Computed values

optB88-vdW run on CdZnTe2 (R3m, #160), (0001) plane strained biaxially by -2% finished: mean atomic volume = 32.2 Å^3/atom
DFT-PBEsol run on Cr5Ir (P4/mmm), -1.5% biaxial strain in the (001) plane finished: mean atomic volume = 11.5 Å^3/atom
DFT-PBEsol run on Sc5S6 (C2/m, #12) finished: mean atomic volume = 18.3 Å^3/atom
PET-OMAD-S (machine-learned potential) run on Sn3Si3P8 (Pm) finished: mean atomic volume = 22.8 Å^3/atom
DFT-PBEsol run on Ti6RuCu (I4/mmm, #139) finished: mean atomic volume = 15.2 Å^3/atom
DFT-HSE06 run on CsICl6 (R-3, #148), (0001) plane strained biaxially by -4.5% finished: mean atomic volume = 31.6 Å^3/atom
rVV10 run on C4H12F4O2Se2Sn2 (P-1, #2), at p = 2 GPa finished: mean atomic volume = 10.8 Å^3/atom
DFT-r2SCAN run on In3Ga4P6As (R3m, #160), (0001) plane strained biaxially by +1% finished: mean atomic volume = 23.3 Å^3/atom
DFT-PBEsol run on CaMgCo2Si2 (P-3m1), at 9 GPa finished: mean atomic volume = 14.4 Å^3/atom
SOGGA run on Sr5Se4Te (I4/m, #87) finished: mean atomic volume = 30.8 Å^3/atom
MACE-MPA-0 (machine-learned potential) run on LuCuO2 (R-3m, #166), uniaxial strain ε = -1.6% along [1-100] finished: mean atomic volume = 14.6 Å^3/atom
DFT-PBEsol run on Zr3O (P6_322, #182), at p = 20 GPa finished: mean atomic volume = 15.6 Å^3/atom [expt.: Zr3O (R-3c) at ambient pressure: volume = 17.83 Å³/atom (diffraction)]
DFT-PBEsol run on HgZnSSe (P63mc) finished: mean atomic volume = 23.9 Å^3/atom
DFT (LDA) run on Mg4Zn3CdS8 (C2, #5) finished: mean atomic volume = 21.3 Å^3/atom
DFT-r2SCAN run on Sc4AgHg2In (R-3m) finished: mean atomic volume = 21.4 Å^3/atom
DFT-HSE06 run on SrAgAs (P-6m2, #187) finished: mean atomic volume = 25.5 Å^3/atom [expt.: SrAgAs (P63/mmc): volume = 24.55 Å³/atom (diffraction)]
BLYP+D3(BJ) run on Zn3SSeTe (Imm2, #44) finished: mean atomic volume = 23.8 Å^3/atom
DFT-PBEsol run on Ce2Ag2O2TeS (Imma, #74) finished: mean atomic volume = 18.8 Å^3/atom
DFT-PBEsol run on PtCu2Al3 (P-3m1, #164) finished: mean atomic volume = 13.4 Å^3/atom
vdW-DF3-opt1 run on Hf4TiC5 (R-3m) finished: mean atomic volume = 11.9 Å^3/atom
r2SCAN+D3(BJ) run on TiMo3S6Te2 (P3m1, #156), (0001) plane strained biaxially by +0.8% finished: mean atomic volume = 20.0 Å^3/atom
DFT-PBEsol run on Cd3Hg2Se3Te2 (R3m), at 4 GPa finished: mean atomic volume = 23.1 Å^3/atom
HSE06+D3 run on C3H12AlN (R3m, #160), (11-20) plane strained biaxially by +3.6% finished: mean atomic volume = 9.7 Å^3/atom
DFT-PBEsol run on MnFeAu4Zn2 (P4/mmm, #123) finished: mean atomic volume = 15.2 Å^3/atom
OFR2 run on ScVFe2C (P4/mmm, #123) finished: mean atomic volume = 11.7 Å^3/atom
DFT-r2SCAN run on Ag2CuIn (P3m1, #156), at p = 12 GPa finished: mean atomic volume = 15.8 Å^3/atom
rVV10 run on Sn4SSe6Te (P3m1, #156) finished: mean atomic volume = 27.3 Å^3/atom
MACE-MPA-0 (machine-learned potential) run on HfTi3Co2Au2 (Cm, #8) finished: mean atomic volume = 16.0 Å^3/atom
DFT-r2SCAN run on In6AlP5Sb2 (R3m, #160) finished: mean atomic volume = 27.5 Å^3/atom
HSE12 run on La2NiAs (Pnma) finished: mean atomic volume = 24.8 Å^3/atom
DFT-PBEsol run on InYAl2N4 (P3m1, #156) finished: mean atomic volume = 13.4 Å^3/atom
PET-OMAD-S (machine-learned potential) run on NbAu2 (P6/mmm, #191) finished: mean atomic volume = 16.8 Å^3/atom [expt.: volume = 16.89 Å³/atom (diffraction)]